crystal & space group & functional & volume [Å³ per atom] & experiment \\
\hline
Hf2IrAuGe2 & P21/m, no. 11 & DFT-r2SCAN & 17.1 & - \\
TaFe2Rh & P3m1, no. 156 & DFT-r2SCAN & 14.0 & - \\
beta-bismuth orthotantalate & - & DFT-r2SCAN & 13.6 & BiTaO4 (Pnna): volume = 13.72 Å³/atom (diffraction) \\
Cr3N2 & I4/mmm, no. 139 & r2SCAN+rVV10 & 9.9 & - \\
Sr2Ga3Si4 & Cmc21, no. 36 & DFT-r2SCAN & 23.3 & - \\
Ga3O4 & C2/m, no. 12 & DFT-r2SCAN & 11.4 & - \\
K2Na4PI3 & P-3m1 & DFT-r2SCAN & 36.4 & - \\
Au2(O2)F6 & P-1, no. 2 & r2SCAN+rVV10 & 14.3 & - \\
palladium ditelluride & R-3m, no. 166 & DFT-r2SCAN & 26.2 & PdTe2 (P-3m1): volume = 23.90 Å³/atom (113 K, diffraction) \\
Zn3N2 & R-3m & DFT-r2SCAN & 12.9 & - \\
BiSc2Se5 & C2/m, no. 12 & r2SCAN+rVV10 & 25.6 & - \\
Ba3Sc2P4 & C2/c, no. 15 & DFT-r2SCAN & 29.2 & - \\
BiFe3O6 & Pna21, no. 33 & r2SCAN+U+rVV10 & 12.2 & - \\
Co2IrBi & Pmmn, no. 59 & r2SCAN+rVV10 & 17.4 & - \\
Ba3Sn3Bi4 & P21/m, no. 11 & DFT-r2SCAN & 36.5 & - \\
Fe2PdSb6 & P21, no. 4 & r2SCAN+rVV10 & 21.2 & - \\
U2Ir3Ga & Pbcm & DFT-r2SCAN & 17.6 & - \\
CaReSiO5 & C2/c & DFT-r2SCAN & 12.0 & - \\
TiVPt2 & I4/mmm, no. 139 & DFT-r2SCAN & 14.9 & - \\
Li2CuNbS4 & I-4 & DFT-r2SCAN & 20.6 & - \\
Pb3O2 & Cmme, no. 67 & r2SCAN+rVV10 & 22.0 & - \\
GeTaO4 & Cmcm, no. 63 & DFT-r2SCAN & 12.2 & - \\
Sc3GaO4 & P3 & DFT-r2SCAN & 14.2 & - \\
ZrTiWMn3 & P63mc, no. 186 & DFT-r2SCAN & 15.6 & - \\